DFT results

## orthorhombic TiSe₂ (titanium diselenide) [Pbcn], -1.6% (001) biaxial strain
r2SCAN meta-GGA results
remark: without LO-TO splitting
highest-frequency Γ mode without LO–TO splitting: 322 cm⁻¹

## silicon-III, pressurized to 4 GPa
SG4 results
min. optical phonon freq. at Γ (imag. as negative): 117.7 cm⁻¹

## UNBr [P4/nmm]
PBEsol+SOC results
remark: doubtful
calculated band-gap energy: 0.00 eV

## L12 PtCu₃, +1.2% (001) biaxial strain
DFT-LDA results
calculated band-gap energy: 0.00 eV
measured: unstrained PtCu3 (ordered L1_2, Pm-3m): band gap = 0 eV (metallic, no gap)

## rutile stannic oxide [P4₂/mnm], -2.4% (100) biaxial strain
r²SCAN+SOC results
cell volume per atom: 11.9 Å3/atom
measured: unstrained SnO2 (P42/mnm): volume = 11.92 Å³/atom (diffraction)

## hexagonal ZrZnIn [P6₃/mmc]
DFT (PBEsol) results
cell volume per atom: 19.0 Å3/atom

## Ti3TaAl4 [C2]
DFT (PBEsol) results
min. optical phonon freq. at Γ (imag. as negative): 104.0 cm⁻¹
electron-phonon coupling parameter: 0.640
300 K electron mean free path: 1.895 nm

## cubic VFeSb [F4̄3m], -2.4% (001) biaxial strain
DFT (PBEsol) results
min. optical phonon freq. at Γ (imag. as negative): 203.3 cm⁻¹

## InAl4P3As2 [R3m], at 3 GPa
GFN1-xTB (tight binding) results
cell volume per atom: 21.6 Å3/atom

## triclinic WRu [P1̄]
HSE06 hybrid DFT results
remark: doubtful: it includes the strain energy of another functional's geometry
formation enthalpy: 0.09 eV/atom

## Co4Zn [I4/m], at 12 GPa
DFT (PBEsol) results
min. optical phonon freq. at Γ (imag. as negative): 197.0 cm⁻¹

## ZrS [P-62m]
r2SCAN meta-GGA results
cell volume per atom: 19.8 Å3/atom
measured: ZrS (P4/nmm): volume = 19.88 Å³/atom (diffraction)